Calculated properties

PBEsol gives ZnV2O4 (No. 141) (remark: not the ground state) a lattice constant a of 5.886 Å and a unit-cell parameter c of 8.323 Å. Measurements on it find a = 5.953, c = 8.374 Å (1.8 K, neutron powder diffraction).
r2SCAN gives a Bi atom occupying a Ti lattice site (BiTi) (site 1 of 2) in γ-trititanium pentoxide (1/12 substitution) a lattice constant a of 10.06 Å, a unit-cell edge length b of 5.196 Å, a unit-cell parameter c of 7.210 Å, a mean dopant–neighbour distance over the 6 closest atoms of 2.309 Å and a relative change in volume per atom of 3.848 %.
r2SCAN gives Pt2Ti2SiGe (No. 99) a lattice constant a of 3.815 Å, a unit-cell parameter c of 6.442 Å, a density of 10.39 g/cm³, an average nearest-neighbor distance of 2.534 Å and an average Ti nearest-neighbor distance of 2.528 Å.
r2SCAN predicts that Ge substituting for Zn (site 2 of 2) in 4H-ZnS (P63mc) (1 in 16) has a lattice constant a of 3.821 Å, a unit-cell parameter c of 12.66 Å, a mean dopant–neighbour distance over the 4 closest atoms of 2.557 Å and a relative change in volume per atom of 2.239 %.